Simulation summary

crystal  space group  case  method  remark  net magnetic moment μ [μ_B/atom]  observed
Ti6Co3Al7  Pmm2  at 10 GPa  DFT (PBE)  -  0.00  -
CaZrMn4Si4  C2/m  -  r2SCAN meta-GGA  -  0.86  -
Gd2GaAlO6  R-3  -  HSEsol  -  1.40  -
double perovskite Sr2NiTeO6  C2/m  -  r2SCAN meta-GGA  -  0.20  -
PtCo3Si4  Amm2  -  DFT (PBE)  -  0.20  -
FeNbO4 (iron orthoniobate)  Cmmm  in the ferromagnetic phase  DFT (PBEsol)  -  0.81  -
Cu3Au-type MnNi3  -  +1% strain applied along the [111] axis  DFT (PBE)  -  1.21  unstrained MnNi3 (Cu3Au type, Pm-3m): saturation moment per atom = 1.1 μB (0 K, ordered)
LaBiRu2O6  R32  -  DFT (PBEsol)  -  0.20  -
Cr2SeTe  P4mm  -  r2SCAN meta-GGA  -  0.16  -
Ru3Co3Al2  P-6m2  -  vdW-DF2  -  0.73  -
FePd  Pm-3m  -  rSCAN  not the ground state  1.84  Fe0.5Pd0.5 (alloy, Fm-3m): saturation moment per atom = 1.604 μB
CuSO4 (copper(II) sulfate)  F-43m  -  revPBE  -  0.16  -
RuCoNiAl  F-43m  -  DFT (PBE)  -  0.52  -
TmLi2In  Fm-3m  cell parameters taken from TmAu2In  r²SCAN+rVV10  -  0.40  -
W4CoNi  R-3m  under 9 GPa  r2SCAN meta-GGA  -  0.26  -
CrSe2  P-3m1  -  vdW-DF-cx  -  0.73  -